First-principles data

tantalum niobium carbide (TaNb2C3) (space group No. 187)
functional: DFT-r2SCAN
elastic stiffness constant C33: 736.8 GPa
elastic stiffness constant C44: 47.21 GPa

HfTiS2Se2 (space group No. 5)
functional: DFT-PBEsol
bulk modulus B0: 13 GPa

strontium hafnium tin oxide (Sr2HfSnO6) (space group No. 12)
functional: HSE06@PBE
calculated electronic band gap: 5.91 eV

Au-Bi compound Au5Bi (space group No. 155)
functional: PBE+D3(BJ)
remark: doubtful
density of electronic states g(E) within roughly 0.2 eV on either side of the Fermi level: 0.248 states/eV per atom

Ni2ZnGe (space group Fm-3m)
functional: DFT-r2SCAN
bulk modulus B0: 176 GPa

CoPt4Ni3 (space group P4mm)
functional: DFT (LDA)
remark: doubtful: it includes the strain energy of another functional's geometry
formation enthalpy: -0.02 eV/atom

Pt-Ag-Zn compound Pt6AgZn (space group No. 123), -1% [100] uniaxial strain
functional: DFT-PBEsol
calculated electronic band gap: 0.00 eV

vanadium titanium tantalum carbide (VTiTaC3) (space group No. 107), -0.8% (001) biaxial strain
functional: DFT-r2SCAN
density of electronic states g(E) within roughly 0.2 eV on either side of the Fermi level: 0.420 states/eV per atom

scandium orthoaluminate (ScAlO3) (space group No. 9)
functional: WC
hole conductivity effective mass (directional harmonic mean): 2.747 m_e

Cs6ZnSnTe6 (space group Cm)
functional: PET-OMat-S+D3(BJ) (machine-learned potential)
lowest Γ-point phonon frequency excluding acoustic modes (imaginary reported as negative): 21.05 cm⁻¹

orthorhombic plumbous chloride
functional: DFT-PBEsol
lowest Γ-point phonon frequency excluding acoustic modes (imaginary reported as negative): 23.98 cm⁻¹
mean clamped-ion dielectric constant: 5.195
isotropically averaged refractive index n(λ → ∞): 2.279
experimental value: electronic permittivity 4.5 (square of refractive index), refractive index 2.2 (cotunnite, at 589 nm)

scandium indium nitride (ScIn3N4) (space group No. 156)
functional: DFT-HSE06
calculated min. direct gap: 1.555 eV

copper chromium tin sulfide (Cu2CrSnS4) (space group No. 121)
functional: DFT-PBE
mass per unit volume: 4.277 g/cc
mean distance to the closest neighbouring atom: 2.312 angstrom
unit-cell edge length a: 5.659 angstrom
unit-cell edge length c: 10.33 angstrom
⟨dNN⟩ (Cr site, 4-fold coordination): 2.230 angstrom

γ-silver monoiodide, -3% (001) biaxial strain
functional: DFT-PBE
remark: without LO-TO splitting
maximum zone-center phonon frequency (no LO-TO splitting): 99 cm⁻¹
experimental value: AgI (P63mc): highest zone-centre phonon 112 cm⁻¹ (nanostructure, Raman scattering)

TiSi2O6 (space group No. 21), P2 chemical order, 33% hetero-pairs
functional: MACE-MPA-0 (machine-learned potential)
volume: 15.9 A^3/atom

yttrium aluminum silicide (Y2AlSi2) (space group No. 71), -0.75% (001) biaxial strain
functional: DFT-r2SCAN
longest Si–X distance (X = first-shell neighbor): 2.602 angstrom
strain along the (001) plane normal: 0.437 %

cubic BaZrO3 (space group Pm-3m), at 6 GPa
functional: DFT-PBEsol
volume: 14.1 A^3/atom
experimental value: BaZrO3 (Pm-3m) at ambient pressure: volume 14.73 Å³/atom (diffraction)

PbHgSSe (space group No. 123), cell parameters taken from PbCdSSe
functional: AM05
density of electronic states g(E) within roughly 0.2 eV on either side of the Fermi level: 0.280 states/eV per atom
average Fermi velocity: 6.354 10⁵ m/s

Hf3TiO8 (space group P2/m)
functional: DFT-r2SCAN
unit-cell edge length a: 4.756 angstrom
cell length b: 3.157 angstrom
unit-cell edge length c: 9.517 angstrom
mass per unit volume: 8.267 g/cc
mean distance to the closest neighbouring atom: 2.029 angstrom
conventional-cell β: 90.33 degrees

K2PNO6 (space group No. 6)
functional: DFT-PBEsol
formation enthalpy: -1.55 eV/atom

AgO4I (space group No. 121), -2% (001) biaxial strain
functional: vdW-DF
remark: doubtful: the gap is so narrow that the bands may be crossed or inverted
calculated electronic band gap: 0.10 eV
experimental value: unstrained AgO4I (I41/a): band gap 1.69 eV (direct)

Al3As2Sb (space group No. 156), -1% (0001) biaxial strain
functional: SevenNet-0+D3(BJ) (machine-learned potential)
volume: 24.4 A^3/atom

WSSe, 2D form, uniaxial strain of +2% in the sheet plane, transverse to the shortest primitive vector
functional: DFT-PBEsol
E_vac − E_VBM: 5.41 eV

scandium indium aluminum nitride (Sc2InAl2N5) (space group No. 139), uniaxial strain ∥ [001]: +2%, transverse dimensions constant
functional: DFT-r2SCAN
electron effective mass m*: 0.33 m_e

Au2MgSiS4 (space group No. 121), under 4 GPa pressure
functional: DFT-r2SCAN
hole conductivity effective mass (directional harmonic mean): 0.455 m_e

lithium tin molybdenum oxide (Li2SnMoO6) (space group No. 148), -3% (0001) biaxial strain
functional: PET-OMAD-S (machine-learned potential)
elastic strain energy: 12.65 meV per atom
avg. in-plane stress (+ = tension): -6.624 GPa

Cs2BiSbO4 (space group No. 5), C2 chemical order, 33% hetero-pairs
functional: MACE-MPA-0+D3(BJ) (machine-learned potential)
volume: 23.7 A^3/atom

ScZr2V (space group Pmm2)
functional: PET-OMat-S (machine-learned potential)
bulk modulus B0: 68 GPa

lithium hafnium oxide (Li8HfO6) (space group No. 148), under 3 GPa pressure
functional: HSE06@PBE
calculated min. direct gap: 7.676 eV

Ni3Hg2Ga (space group P4/mmm)
functional: DFT-PBEsol
density of electronic states g(E) within roughly 0.2 eV on either side of the Fermi level: 0.519 states/eV per atom

strontium copper hafnium oxide (SrCuHfO4) (space group No. 107), under 2.5 GPa pressure
functional: DFT-PBEsol
unit-cell edge length a: 3.742 angstrom
unit-cell edge length c: 11.95 angstrom
mass per unit volume: 7.815 g/cc
mean distance to the closest neighbouring atom: 2.039 angstrom
shortest O–neighbor distance in the first coordination shell: 1.871 angstrom
longest O–X distance (X = first-shell neighbor): 2.082 angstrom

Ag-Cu-Ni-Sn compound Ag4CuNiSn2 (space group No. 6), -3.6% (001) biaxial strain
functional: DFT (LDA)
density of electronic states g(E) within roughly 0.2 eV on either side of the Fermi level: 0.382 states/eV per atom